Calculated properties

## GeSi3 in Imm2
GW (G₀W₀@PBE) results
theoretical E_g: 0.82 eV

## Sn2Li2C3 in R3m, +1.6% (0001) biaxial strain
PBEsol results
theoretical E_g: 0.00 eV

## PdTh2 in I4/mcm
r2SCAN+rVV10 results
theoretical E_g: 0.00 eV
experiment: band gap 0 eV (C16, a metal, no gap)

## ZrMgO3 in Cm
HSE06@PBE results
theoretical E_g: 4.94 eV

## cubic BiF3
MS2 results
theoretical E_g: 4.33 eV

## GePtS2Se2 in P2/m, on the lattice of HfPtS2Se2
HSEsol results
theoretical E_g: 0.99 eV

## Ir4GeSi3 in R3
PBEsol results
theoretical E_g: 0.00 eV

## Zn3CdSO3 in Pm
PBEsol results
theoretical E_g: 0.20 eV

## ZnMgO2 in P-6m2, -0.8% uniaxial deformation along [0001]
HSE06@PBE results
theoretical E_g: 2.99 eV
experiment: ZnMgO2 (alloy, P63mc): band gap 4.5 eV (film)

## Si3CGe2 in P3m1, -3% (0001) biaxial strain
PBEsol results
theoretical E_g: 0.00 eV

## MoWN2 in P-6m2, +2% equibiaxial strain in (0001), other strain components zero
BLYP results
theoretical E_g: 0.00 eV

## TiSnBa2O6 in P4/mmm
PBE0 results
theoretical E_g: 4.09 eV

## TaKSe3 in Pm-3m
PW91 results
theoretical E_g: 0.00 eV

## SnNiCuAu in Pmn21, uniaxially strained by +1% along [001], zero transverse strain
PBE results
theoretical E_g: 0.00 eV

## HfLi2F6 in P-31m
GW (G₀W₀@PBE) results
theoretical E_g: 11.66 eV

## OsO4 in C2/c
r2SCAN+D3(BJ) results
remark: doubtful
theoretical E_g: 3.44 eV

## Mo2Ta2GeSi7 in P4mm
PBEsol results
theoretical E_g: 0.00 eV

## BaCuP in P63/mmc, +1% uniaxial strain along [0001], other dimensions held
LDA results
theoretical E_g: 0.00 eV

## Mn2La2O7 in Fd-3m, using the Y2Mn2O7 cell parameters
r2SCAN+rVV10 results
theoretical E_g: 1.67 eV

## TaRuSr2O6 in P4/mmm, uniaxially strained by +2.25% along [110], zero transverse strain
LDA results
theoretical E_g: 0.00 eV

## B1 KF
GW (G₀W₀@PBE) results
theoretical E_g: 9.78 eV
experiment: band gap 10.8 eV

## Hf2ZrC3 in P-3m1, using the ZrTa2C3 cell parameters
r2SCAN results
theoretical E_g: 0.00 eV

## Al2Ga2PSb3 in P-4m2
r2SCAN results
theoretical E_g: 0.78 eV

## Al3P2As in Imm2, +0.8% biaxial strain in the (001) plane
GW (G₀W₀@PBE) results
theoretical E_g: 2.12 eV